DFT results

We ran r2SCAN+rVV10 on NbMoSn2S5Se3 (space group Cm, no. 8) (remark: doubtful: the cell and its end members may not have kept one structure) and found that its excess enthalpy over a mechanical mixture of Cm Nb2Sn2S5Se3 and Cm Mo2Sn2S5Se3 is -3.306 meV atom⁻¹. When ordered KBa1.5Sr0.5Ca (space group R3m, no. 160) is calculated with DFT (PBE), the ρ is 2.335 g/cm³, the average nearest-neighbor distance ⟨d_NN⟩ is 4.201 Å, the lattice parameter along the a axis is 6.917 Å, the c-axis lattice parameter is 33.88 Å, the Sr–neighbour distance averaged over the 8 closest atoms is 4.219 Å and the Ca–neighbour distance averaged over the 8 closest atoms is 4.236 Å. We ran r2SCAN+D4 on neutral Se on the Te site (SeTe) (site 3 of 8) in a sheet of Bi5SbSeTe8 (30-atom cell, chemical potentials of the pure elements) (remark: doubtful: it includes the strain energy of another functional's geometry) and found that its formation enthalpy is -0.4 eV. We ran DFT (PBEsol) on PtRu2GaAl2(100) surface (space group Cmmm, no. 65) (6.4 Å thick film) and found that its total density of states (TDOS) at E_F is 0.695 states/eV per atom. We ran LAK on TiMoC (space group P3m1) and found that its average DOS within approximately ±0.4 eV of the Fermi level is 0.430 states/eV per atom. We ran r2SCAN meta-GGA on P substituting for C in 2H-SiC (space group P63mc) (1 in 24) and found that its substitution energy E_sub is 3.6 eV. We ran DFT-LDA on a sheet of ZrSnS2Se2 (space group Cm) (1 layer) (remark: doubtful) and found that its electron work function is 6.3 eV. We ran optB88-vdW on the (001) surface of rock-salt NbC (space group Fm-3m) (11.1 Å film) and found that its electron work function is 4.2 eV. As measured, NbC (Fm-3m) has a work function of 3.8 eV. When Ti2Ta2NbVC6 (space group Amm2, no. 38) is calculated with DFT-LDA (remark: doubtful: it includes the strain energy of another functional's geometry), the ΔE_f is -0.7 eV atom⁻¹. When NaCl-type InP(110) surface (9.8 Å thick film) is calculated with r2SCAN meta-GGA, the electron work function is 4.7 eV. Experimentally, InP (F-43m) has a work function of 4.65 eV ((110) face). We ran DFT (PBEsol) on AuAg (space group P-6m2, no. 187) (remark: doubtful) and found that its average DOS within approximately ±0.4 eV of the Fermi level is 0.312 states/eV per atom. When MgCdZnO3 (space group P3m1, no. 156) is calculated with r2SCAN meta-GGA, the lattice parameter along the a axis is 3.345 Å and the c-axis lattice parameter is 16.37 Å. When an atomically thin sheet of HfPt3S3Te2Se3 is calculated with DFT (PBEsol), the mixing enthalpy ΔH_mix with respect to HfPt3S3Se5 and HfPt3S3Te5 in the same 2D structure is 5.494 meV atom⁻¹. When MgAu2PbSn2 (space group R3m, no. 160) is calculated with MACE-MPA-0 (machine-learned potential), the cell volume per atom is 26 A^3/atom. We ran r2SCAN+rVV10 on AlSc2N3(001) surface (space group I4/mmm, no. 139) (19.6 Å thick film) and found that its E_vac − E_VBM is 3.2 eV. We ran DFT (PBE) on GaAl5AsP5 (space group Cm) and found that its ΔE_f is -0.3 eV atom⁻¹.